Simulation summary

Ru2Sr3O7 (I4/mmm, #139)
functional: SevenNet-l3i5 (machine-learned potential)
volume: 14 Å³/atom
experiment: volume 12.96 Å³/atom (diffraction)

Sn2CdZnO6 (R3, #146), external pressure of 10 GPa
functional: DFT-LDA
volume: 11 Å³/atom

Ge3Sb4 (P31c, #159)
functional: GGA-PBEsol
volume: 30 Å³/atom

Ga2Cu (P4/mmm)
functional: PET-OMat-S (machine-learned potential)
volume: 17 Å³/atom
experiment: volume 15.59 Å³/atom (diffraction)

Ag4ClI3 (P3m1, #156)
functional: MACE-MPA-0+D3(BJ) (machine-learned potential)
volume: 30 Å³/atom

BiAgI4 (Imma, #74)
functional: r2SCAN meta-GGA
volume: 40 Å³/atom

wurtzite ZnSe (P63mc, #186), +0.5% [0001] uniaxial strain
functional: GGA-PBE
volume: 24 Å³/atom
experiment: unstrained ZnSe (P63mc): volume 22.39 Å³/atom (diffraction)

GaN (P63/mmc, #194)
functional: PET-MAD-S 1.6+D3(BJ) (machine-learned potential)
volume: 10 Å³/atom
experiment: GaN (P63mc): volume 11.52 Å³/atom (diffraction)